DFT results

Ra2ZnBi2 (Ibam) | r²SCAN+rVV10 | net spin moment 0.00 Bohr magnetons per atom
Li2AlRhS4 (P-3m1) | r2SCAN meta-GGA | net spin moment 0.00 Bohr magnetons per atom
La2Pt3Pb2Bi2 (I-4m2) | r²SCAN+rVV10 | modulus of elasticity in shear 27 GPa | E 73 GPa
cesium hafnium chloride (Fm-3m) | r²SCAN0 | calculated energy gap 6.66 eV; vs experiment: optical gap 5.6 eV (powder, photoluminescence excitation maximum of the intrinsic 375 nm emission)
CsRbSc2Br6 (P-6m2) | r²SCAN+rVV10 | net spin moment 0.00 Bohr magnetons per atom
hexagonal lithium phosphide | DD-RSH-CAM | calculated energy gap 1.67 eV
monoclinic sodium nickel oxide | HSE06+D3 | site magnetic moment (max.) 0.85 Bohr magnetons | μ_0M_s 0.31 T | energetic preference for ferromagnetism over the lowest-lying alternative ordering 0.0 meV per magnetic atom; vs experiment: ordered moment 1 μB (monoclinic Jahn-Teller distorted layered structure, powder, for Ni, neutron diffraction)
Na2MgSn (P63/mmc) | r²SCAN+rVV10 | volume per atom 27.2 Å^3/atom; vs experiment: volume 27.85 Å³/atom (293 K, diffraction)
Sc2MgCo2 (P4/mbm) | GGA-PBE | formation energy -0.20 eV per atom
Ce2Mn2Co15 (R-3m) | r2SCAN meta-GGA | site magnetic moment (max.) 3.49 Bohr magnetons | μ_0M_s 1.38 T | abs(P(E_F)) 55 %
K2LuInBr6 (Pc) | r²SCAN+rVV10 | calculated density 4.17 g/cm^3 | decomposition energy ΔE_d (compound minus competing phases) 13 meV atom⁻¹ | atomization energy per atom 3.57 eV per atom
Li2CuSi (F-43m) | GGA-PBE | formation energy -0.29 eV per atom
NaNi4O4F (I4/mmm) | HSE06 hybrid DFT | calculated minimum vertical gap between the valence and conduction bands 4.60 eV
MgMoB4 (P6/mmm) | r2SCAN meta-GGA | net spin moment 0.00 Bohr magnetons per atom
double perovskite Ba2CaIrO6 | r2SCAN meta-GGA | calculated density 6.83 g/cm^3 | decomposition energy ΔE_d (compound minus competing phases) -96 meV atom⁻¹ | atomization energy per atom 5.43 eV per atom
arsenic(V) oxide (C2/c) | r2SCAN meta-GGA | calculated density 4.75 g/cm^3 | decomposition energy ΔE_d (compound minus competing phases) 31 meV atom⁻¹ | atomization energy per atom 4.03 eV per atom; vs experiment: As2O5 (P212121): cohesive energy 4.32 eV per atom; As2O5 (phase not stated): density 4.32 g/cm³ (amorphous powder)
LuThFe4P4 (P4/mmm) | r2SCAN meta-GGA | net spin moment 0.00 Bohr magnetons per atom
MgNiCuSb (F-43m) | r2SCAN meta-GGA | calculated density 7.30 g/cm^3 | decomposition energy ΔE_d (compound minus competing phases) 272 meV atom⁻¹ | atomization energy per atom 3.26 eV per atom | density of states at the Fermi level 0.20 per eV per atom
Re6Co6Be (R-3m) | r2SCAN meta-GGA | volume per atom 12.1 Å^3/atom
NiFeO(PO4) (C2/c), transition: Néel | r²SCAN linear response, mean field | molecular-field Néel point from a linear-response calculation 495 K
YMoN3 (Pnma) | r2SCAN meta-GGA | net spin moment 0.00 Bohr magnetons per atom
bismuth tellurochloride (Amm2) | HSE06 hybrid DFT | calculated energy gap 0.48 eV; vs experiment: BiTeCl (P63mc): band gap 0.77 eV (an absorption edge that doping may raise slightly, at 5 K, by infrared transmission, on thin flakes)
Ni3PaS4 (Pm-3n) | r2SCAN meta-GGA | volume per atom 15.9 Å^3/atom
AgYTe2 (P-421m) | HSE06 hybrid DFT | calculated minimum vertical gap between the valence and conduction bands 1.51 eV